First-principles data

[r²SCAN+U] Mg24CdZn4Ni3O32 (No. 139): average volume per atom = 9.5 Å3/atom
[HSE06] Mg3WO6 (No. 14): calculated minimum direct band gap = 4.70 eV, calculated band-gap energy (incl. SOC) = 4.62 eV
[r²SCAN+U] LuMnO3 (Pnma): average volume per atom = 11.0 Å3/atom [observed: LuMnO3 (P63cm): volume = 11.98 Å³/atom (diffraction)]
[r2SCAN] Zr6Ta6N (No. 227), ISPIN = 1: heat of formation = -0.25 eV/atom
[HSE06] KSmO2 (No. 166) (remark: 4f levels left out): calculated E_gap = 5.28 eV
[r2SCAN] Th2AuGa3 (P-6m2): elongation of the crystal's equilibrium form = 1, equilibrium morphology flatness = 1.093, weighted surface energy of the Wulff shape = 1.19 J m-2, formation energy ΔE_f for a 5 nm crystallite = -0.482 eV/atom, equilibrium crystal shape (ECS) sphericity Ψ = 0.93
[HSEsol] Ag8Cu8Zn8Sn7OsSe32 (No. 82): total magnetic moment per atom = 0.00 Bohr magnetons per atom
[RPBE] rock-salt PbTe (Fm-3m): E_ads(H) from RPBE = 1.45 eV
[HSE06] PbCrO(BO3) (No. 62): calculated E_gap = 3.33 eV
[r2SCAN] AcAlO3 (No. 221): mass per unit volume = 8.70 g cm⁻³, formation energy with respect to competing phases = -112 meV/atom, E_coh per atom = 6.72 eV/atom
[r2SCAN] Mg2Pt5Ge (No. 65), (221) face: electron work function = 4.77 eV
[r²SCAN+rVV10] ZnIn2TeS3 (P3m1), orbitals: In S Te Zn: Zn-s character of the states at the Fermi energy in an isolated layer = 0.00 %, Zn d-orbital character of the states at E_F in the freestanding monolayer = 1 %
[r2SCAN] barium monosilicide (BaSi) (No. 63), (010) face (remark: on (010), next to Ba and Si): r2SCAN E_act for surface dissociation of N2 (gas-phase initial state) = 0.77 eV, E_ads(dissociated N2, adjacent fragments, r2SCAN) = -1.93 eV
[r²SCAN+U] Mg8V5O16 (No. 12): average volume per atom = 10.0 Å3/atom
[r2SCAN] MgNb3O8 (No. 8): heat of formation = -2.89 eV/atom
[r2SCAN] SrPbGeO4 (No. 19), (011) face: surface energy = 0.62 J m-2
[r²SCAN+rVV10] Ga2SbTe3 (No. 71): heat of formation = -0.15 eV/atom
[r²SCAN+rVV10] Sc6TeSe3 (No. 11): total magnetic moment per atom = 0.00 Bohr magnetons per atom
[r2SCAN] Sc3C (No. 164) (remark: the magnetic order is undecided): total magnetic moment per atom = 0.12 Bohr magnetons per atom
[r²SCANh] Zn12TiSi5O24 (P1): total magnetic moment per atom = 0.00 Bohr magnetons per atom
[r²SCAN+rVV10, against HSE06's band edges] silicon(IV) selenide (SiSe2) (No. 14), arsenic-for-selenium substitution: energy separation between the deepest defect level and the nearest band edge = 1.60 eV, position of the defect's donor level below E_CBM = 2.67 eV, acceptor level position above E_v = 1.64 eV, classical barrier for nonradiative carrier capture = 1.65 eV, acceptor-related photoluminescence band maximum ħω_max = 1.36 eV
[r2SCAN] Zn3Al2SeS5 (R3), (10-11) surface: surface energy = 0.68 J m-2
[r2SCAN] ThCr2Si2-type PuCo2Si2: average volume per atom = 14.7 Å3/atom
[G0W0 from r²SCAN (with r²SCAN's spin-orbit coupling added)] MgCd2Te3 (No. 9): calculated E_g^dir (G0W0+SOC) = 2.26 eV, smallest vertical gap minus band gap by single-shot GW including spin-orbit effects = 0.00 eV